{"compound": "GeSiN2O", "space_group": "Cm", "method": "DFT (PBEsol)", "E_f [eV/atom]": -1.14}
{"compound": "WC-type niobium nitride", "space_group": "P-6m2", "measured": "volume 10.44 Å³/atom (diffraction)", "method": "SOGGA", "volume [Å3/atom]": 10.6}
{"compound": "Co3Si", "space_group": "P6_3/mmc", "system": "under uniaxial strain of +2.4% in the [0001] direction, other dimensions fixed", "method": "HISS", "lowest optical phonon frequency at Γ (imaginary shown as negative) [cm-1]": -427.5}
{"compound": "Pb2SnSe2Te", "space_group": "P3m1", "method": "evGW0@r²SCAN", "calculated lowest direct band-gap energy E_dir [eV]": 0.532}
{"compound": "SiN2", "space_group": "Pa-3", "system": "+2% uniaxial strain along [111]", "method": "N12", "calculated E_gap [eV]": 5.09}
{"compound": "Rb3WO3F3", "space_group": "R3", "method": "DFT (PBEsol)", "remark": "without LO-TO splitting", "ω_max(Γ) [cm-1]": 899}
{"compound": "ZrAuGe", "space_group": "P-6m2", "method": "PET-OMAD-S (machine-learned potential)", "E_f [eV/atom]": -0.60}
{"compound": "PdAuIn2", "space_group": "P-3m1", "system": "+3% (0001) biaxial strain", "method": "DFT (LDA)", "calculated E_gap [eV]": 0.00}